compound & space group & experiment & theory & shear modulus G [GPa] & Young modulus [GPa] & Poisson coefficient & volumetric mass density [g cm⁻³] & bulk modulus B [GPa] & universal anisotropy index A^U \\
\hline
In1 Pd2 Pt2 & C2/c, monoclinic & - & r2SCAN & 47.8 & 132 & 0.39 & 15 & 193 & 0.63 \\
Ge1 Mn1 & P6_3/mmc, hexagonal & Ge1 Mn1 (cubic B20, P213): bulk modulus = 106 GPa (powder, neutron diffraction under pressure) & r2SCAN & 42.1 & 110 & 0.30 & 6.50 & 92.6 & 3.5 \\
Nb1 Ni1 P1 Ta1 & P2_1/m, monoclinic & - & r2SCAN & 124 & 316 & 0.28 & 10.5 & 236 & 0.23 \\
Rh4 Ti2 Zn3 & P-3m1, trigonal & - & r2SCAN & 57.7 & 157 & 0.36 & 9.33 & 189 & 2.8 \\
O6 Pu1 Se2 & P2_1/c, monoclinic & - & r2SCAN & 27.4 & 68.7 & 0.25 & 6.27 & 40.2 & 1.4 \\
Ga9 Ir2 La1 & P6/mmm, hexagonal & - & r2SCAN & 28.9 & 78.9 & 0.37 & 8.63 & 94.0 & 2.0 \\
Ca3 Ge1 Se4 & Pmm2, orthorhombic & - & r²SCAN+rVV10 & 32.9 & 81.4 & 0.24 & 4.19 & 51.7 & 0.63 \\
Al1 In3 Y4 & P4/mmm, tetragonal & - & r2SCAN & 27.5 & 72.0 & 0.31 & 5.87 & 62.9 & 4.5 \\
CuGa2AsTe2 & I-4m2 & - & r²SCAN+rVV10 & 32.7 & 83.7 & 0.28 & 5.81 & 62.8 & 0.54 \\
Ba2 Ir2 Sn1 & C2/c, monoclinic & - & r2SCAN & 28.3 & 74.4 & 0.32 & 9.55 & 66.0 & 0.28 \\
BaGaO(BO3) & Pccn & - & r2SCAN & 21.3 & 57.7 & 0.36 & 4.26 & 62.3 & 1.6 \\
ScFeC2 & P4/nmm & - & r2SCAN & 97.6 & 247 & 0.27 & 5.00 & 175 & 1.2 \\